Computed values

We ran hybrid DFT (HSE06) on LaCoZn6 in P4/mmm, #123 (remark: not the ground state; without LO-TO splitting) and found that its highest Γ-point phonon frequency is 222 cm^-1.
When TiCoSi in F-43m, #216 is calculated with DFT (PBEsol) (remark: without LO-TO splitting), the highest Γ-point phonon frequency is 320 cm^-1.
We ran r2SCAN+rVV10 on GeBi2Sb2Te7 in P-3m1, #164 (remark: without LO-TO splitting) and found that its highest Γ-point phonon frequency is 170 cm^-1.
When Ta2WCo5Ni4 in Pmm2, #25 is calculated with SevenNet-l3i5 (machine-learned potential) (remark: without LO-TO splitting), the highest Γ-point phonon frequency is 266 cm^-1.
We ran DFT (r2SCAN) on Mg2PdAl in P4/mmm, #123 (remark: without LO-TO splitting) and found that its highest Γ-point phonon frequency is 350 cm^-1.
We ran DFT (LDA) on SnHgSe2 in I-42d, #122 (remark: without LO-TO splitting) and found that its highest Γ-point phonon frequency is 172 cm^-1.
When YPt5As in P4/mmm, #123 is calculated with DFT (PBEsol) (remark: without LO-TO splitting), the highest Γ-point phonon frequency is 243 cm^-1.
When W2Ta3Ni in P4/mmm, #123 is calculated with hybrid DFT (HSE06) (remark: without LO-TO splitting), the highest Γ-point phonon frequency is 197 cm^-1.
When CuGeBi2 in I-42d is calculated with MACE-MPA-0 (machine-learned potential) (remark: without LO-TO splitting), the highest Γ-point phonon frequency is 164 cm^-1.
As measured, unstrained As (R-3m) has a highest zone-centre phonon of 255.7 cm⁻¹ (single crystal, Raman scattering at room temperature). We ran PBEsol+D3(BJ) on gray As (under biaxial strain of +2.4% in the (0001) plane, other dimensions fixed) (remark: without LO-TO splitting) and found that its highest Γ-point phonon frequency is 221 cm^-1.
When TlAlW2O8 in P-3m1, #164 is calculated with DFT (PBEsol) (remark: without LO-TO splitting), the highest Γ-point phonon frequency is 1027 cm^-1.
When ZnHgSSe in P3m1 (-4.5% biaxial strain in the (10-10) plane) is calculated with MACE-MPA-0+D3(BJ) (machine-learned potential) (remark: without LO-TO splitting), the highest Γ-point phonon frequency is 311 cm^-1.
We ran MACE-MPA-0 (machine-learned potential) on MnPd6Au2 in C2/m, #12 (remark: without LO-TO splitting) and found that its highest Γ-point phonon frequency is 171 cm^-1.
When K4ThO4 in C2/m, #12 is calculated with DFT (PBEsol) (remark: without LO-TO splitting), the highest Γ-point phonon frequency is 497 cm^-1.
When K2PbSnGeTe4 in Cm, #8 is calculated with PET-MAD-S 1.6 (machine-learned potential) (remark: without LO-TO splitting), the highest Γ-point phonon frequency is 187 cm^-1.
When Ga4AlBP6 in P3m1, #156 is calculated with PET-OMat-S (machine-learned potential) (remark: without LO-TO splitting), the highest Γ-point phonon frequency is 708 cm^-1.
We ran DFT (r2SCAN) on LaYBi2 in P4/mmm (remark: without LO-TO splitting) and found that its highest Γ-point phonon frequency is 133 cm^-1.
We ran PET-OMat-S (machine-learned potential) on BAl3N2As2 in Cmm2, #35 (remark: without LO-TO splitting) and found that its highest Γ-point phonon frequency is 831 cm^-1.
When Ca4N4ClF in C2 is calculated with SevenNet-l3i5 (machine-learned potential) (remark: without LO-TO splitting), the highest Γ-point phonon frequency is 1011 cm^-1.
When La2ScTe in R-3m, #166 is calculated with DFT (PBEsol) (remark: without LO-TO splitting), the highest Γ-point phonon frequency is 182 cm^-1.
When CsLiAgF6 in P-31c is calculated with PET-MAD-S 1.6 (machine-learned potential) (remark: without LO-TO splitting), the highest Γ-point phonon frequency is 546 cm^-1.
When Fe3N in P-6m2, #187 is calculated with DFT (PBEsol) (remark: without LO-TO splitting), the highest Γ-point phonon frequency is 563 cm^-1.
We ran DFT (r2SCAN) on CdMnS2 in R3m, #160 (remark: not the ground state; without LO-TO splitting) and found that its highest Γ-point phonon frequency is 305 cm^-1.
We ran PET-OMat-S (machine-learned potential) on LaRuFeSi2 in I-4m2, #119 (remark: without LO-TO splitting) and found that its highest Γ-point phonon frequency is 421 cm^-1.